Calculated properties

1. C28H15N5 in P-1, at a pressure of 1.5 GPa: rVV10 cell length a 6.424 angstrom, length of lattice vector b 8.031 angstrom, c-axis lattice parameter 17.80 angstrom, calculated density 1.558 g cm⁻³, nearest-neighbor distance averaged over all atoms 1.171 angstrom, shortest bond length from N to its first coordination sphere 1.019 angstrom
2. Ru2NiAl3 in P4/mmm, uniaxially strained by +1.6% along [001]: DFT-r2SCAN cell length a 2.963 angstrom, c-axis lattice parameter 8.820 angstrom, calculated density 7.331 g cm⁻³, nearest-neighbor distance averaged over all atoms 2.546 angstrom, shortest bond length from Al to its first coordination sphere 2.533 angstrom, d_max from Al to its first coordination shell 2.963 angstrom
3. CdZn2STe2 in C222, (001) in-plane biaxial strain of -1%: DFT-HSE06 cell length a 4.211 angstrom, length of lattice vector b 7.153 angstrom, c-axis lattice parameter 9.793 angstrom, calculated density 5.973 g cm⁻³, nearest-neighbor distance averaged over all atoms 2.598 angstrom, shortest bond length from Zn to its first coordination sphere 2.479 angstrom
4. GaSeBr7 in Pc, uniaxially strained by -1% along [100]: r2SCAN+D3(BJ) cell length a 6.487 angstrom, length of lattice vector b 6.474 angstrom, c-axis lattice parameter 14.68 angstrom, calculated density 3.885 g cm⁻³, nearest-neighbor distance averaged over all atoms 2.339 angstrom, shortest bond length from Br to its first coordination sphere 2.327 angstrom [measured: GaSeBr7 (Pc): c = 14.316 Å (single crystal, 208 K, single-crystal X-ray diffraction, on the paper's own axes)]